NaTl-type LiZn [#227], (111) surface plane, 14.2 Å film | revPBE (remark: doubtful: it includes the strain energy of another functional's geometry) | γ_surf 0.80 J m-2
trigonal GeSi3C3Sn [#156], (11-20) surface plane, 8.5 Å film | PET-OMat-S (machine-learned potential) | γ_surf 0.95 J m-2
2H-AuAlO2 [P63/mmc], (10-10) surface, 7.6 Å film | MACE-MPA-0 (machine-learned potential) | γ_surf 0.83 J m-2
rutile GeO2 [#136], (100) surface plane, 8.9 Å film | HSE06@PBE | computed band gap 3.95 eV [expt.: bulk GeO2 (rutile, P42/mnm): band gap = 4.68 eV]
trigonal GaAlN2 [#156], neutral Al antisite on the Ga site, under +0.5% of biaxial strain in the (0001) plane, 36-atom cell, from the pure elements | SevenNet-l3i5 (machine-learned potential) | formation energy -1.90 eV
wurtzite MgTe, (11-20) surface plane, 13.8 Å film | DFT-PBE | valence band maximum below the vacuum level 5.86 eV
cubic InAl3As4 [#215], Ge incorporated on the Al sublattice, 1 in 12 | PET-OMat-S+D3(BJ) (machine-learned potential) | ΔE_sub 1.27 eV
tetragonal Pb2SSe [#129], (100) surface plane, 6.4 Å film | DFT (LDA) | valence band maximum below the vacuum level 4.90 eV
BiSbSe2Te [R3m] | PET-OMat-S+D3(BJ) (machine-learned potential) | polycrystalline shear modulus in the Voigt-Reuss-Hill approximation 16.68 GPa | Hill Young's modulus EH 42.44 GPa | C11 65.16 GPa | C12 20.27 GPa | C13 22.57 GPa | C33 32.75 GPa
YScN2, (110)-oriented slab, about 10 Å thick ({100} on the underlying cubic axes) | DFT-HSE06 | EA 2.57 eV
orthorhombic WMoGeSi3 [#38], (010) surface plane, 9.1 Å film | DFT-r2SCAN | E_vac − EF 4.27 eV
wolframite-type MnWO4, (001) surface plane, 5.0 Å film | DFT-PBE | valence band maximum below the vacuum level 5.85 eV
LiAgF4 [P21/c], (001) surface, 4.0 Å film | rev-vdW-DF2 | computed minimum direct band gap 1.671 eV
monoclinic Si4C2SnGe [#6] | DFT-PBEsol | E_form 0.32 eV atom⁻¹
HfSSe [P2/m], sheet, 1 layer | PET-OMAD-S+D3(BJ) (machine-learned potential) | energy of cleavage 0.68 J m-2
cubic C [#227], (110) surface plane, 5.0 Å film, hydrogen-capped | DFT-PBE | EA 1.15 eV
monoclinic Ta4MoWC2N4 [#8] | DFT-r2SCAN | atomic volume 11.4 Å³ per atom
TiO2, (001)-oriented slab, about 14 Å thick, with S for the outermost O | DFT-HSE06 | computed band gap 3.14 eV
monoclinic NiZnGa4 [#12] | DFT-PBEsol | atomic volume 16.1 Å³ per atom
rhombohedral Au2CdHfSn2 [#160], P incorporated on the Sn sublattice (10-fold site), 1 in 8 | DFT-PBE | ΔE_sub 0.39 eV
orthorhombic TiPdSi2 [#26], (010) surface plane, 14.3 Å film | AM05 | density of states N(E) averaged over approximately EF ± 0.2 eV 0.592 states/eV per atom
InP [P4/nmm], sheet, 4 layers | PBE+D3(BJ) | energy of cleavage 0.87 J m-2
beta-GaSe [#194], 2D form, 2 layers | LAK | valence band maximum below the vacuum level 5.80 eV [expt.: GaSe (P-6m2): ionisation energy = 5.4 eV (ultraviolet photoemission in ultrahigh vacuum)]
Sb2SeTe2 [R3m], sheet, 3 layers | r2SCAN+D3(BJ) | mean distance to the closest neighbouring atom 2.950 angstrom | separation of the outermost nuclei along the surface normal 27.41 angstrom | mean layer spacing 10.09 angstrom